How well do first-principles methods describe KTmS2 (R-3m)?

Lattice constant c: calculated: PBEsol 21.59 Å | measured: 21.841 Å (single crystal, single-crystal X-ray diffraction); 21.84 Å (α-NaFeO2 type, X-ray diffraction)
Lattice constant a: calculated: PBEsol 3.975 Å | measured: 3.976 Å (single crystal, single-crystal X-ray diffraction)
Volume: calculated: HSE06 25.14 Å³/atom; PET-OMat-S (machine-learned potential) 25.48 Å³/atom; r2SCAN+rVV10 24.6 Å³/atom; PBEsol 24.61 Å³/atom; r2SCAN 25.02 Å³/atom | measured: 24.92 Å³/atom (293 K, diffraction)